Al2Mn5K3Ge2O18 [C2/m]
functional: r²SCAN+rVV10
computed energy band gap: 0.75 eV

Al2ZnNaN3 [P6_3/mmc]
functional: r2SCAN
computed energy band gap: 1.81 eV

YSr4CsAs4 [P2_1/c]
functional: r2SCAN
computed energy band gap: 1.15 eV

LaF3 [P6_3/m]
functional: DD-RSH-CAM with spin-orbit coupling
computed energy band gap: 13.52 eV
lab value: LaF3 (P-3c1): band gap 10.0 eV (approximate value)

AlAg3P2 [Pm]
functional: r²SCAN+rVV10
computed energy band gap: 0.00 eV

GaSc2P [Cmcm]
functional: HSE06
computed energy band gap: 0.00 eV

HgBaGe2O6 [P-1]
functional: r2SCAN
computed energy band gap: 2.84 eV

Rb6MgGe8 [Fmm2]
functional: HSE06
computed energy band gap: 1.63 eV

V3Fe2C2 [I4/mmm]
functional: r2SCAN
computed energy band gap: 0.00 eV

Fe2Zn5Cd2S10 [Pma2]
functional: HSE06
computed energy band gap: 1.34 eV

SnCa2PF3 [P1]
functional: r2SCAN
computed energy band gap: 1.96 eV

LiSiBO4 [Pc]
functional: evGW0
computed energy band gap: 10.57 eV

Y2Co2Se5 [C2/m]
functional: r²SCAN+rVV10
computed energy band gap: 0.00 eV

Sm4Ba3O9 [R3]
functional: r²SCANh
remark: 4f levels left out
computed energy band gap: 4.44 eV

VIr2O6 [P4_2/mnm]
functional: HSE06
computed energy band gap: 0.22 eV

Sn3O4 [P42/mbc]
functional: HSE06
computed energy band gap: 2.36 eV
lab value: Sn3O4 (phase not stated): optical gap 2.62 eV (hydrothermally grown microspheres)

SnBiLaS5 [Pnnm]
functional: r²SCAN+rVV10
computed energy band gap: 0.27 eV

Be13C5N2 [P4/mmm]
functional: HSE06
computed energy band gap: 2.40 eV

InWCa3As5 [Cm], no spin
functional: r2SCAN
computed energy band gap: 0.00 eV

C3HBN [P-3m1]
functional: HSE06
computed energy band gap: 3.19 eV

BiO2 [C2/c]
functional: G0W0 with spin-orbit coupling
computed energy band gap: 2.49 eV
lab value: optical gap 2.0 eV (at an unstated temperature)

AlScMgS4 [Pnma], no spin
functional: r²SCAN+rVV10
computed energy band gap: 2.50 eV

KrF2 [P2_12_12_1]
functional: r²SCAN+rVV10
computed energy band gap: 3.70 eV

IrCd3O6 [Ia-3]
functional: HSE06
computed energy band gap: 1.54 eV